Simulation summary

[r2SCAN meta-GGA] Ge₂Th (space group Cmmm): average DOS within approximately ±0.4 eV of the Fermi level = 0.369 states/eV per atom
[WC] α-SeSn, ultrathin sheet, 1 ML (remark: doubtful: the k-points may have missed a band edge, or a crossing of bands): E_vac − E_CBM = 3.47 eV [experiment: SeSn (orthorhombic (GeS-type, Pnma)): electron affinity 4.03 eV ((100) face, photoemission plus optical absorption)]
[HSE06 hybrid DFT] Ca2OsH6 (space group Fm-3m): calculated energy gap = 4.06 eV
[PET-OMat-S (machine-learned potential)] CoSSb (space group P2₁3), neutral Sb antisite on the S site (SbS), 24-atom supercell, referenced to the pure elements: formation energy E_f = 1.74 eV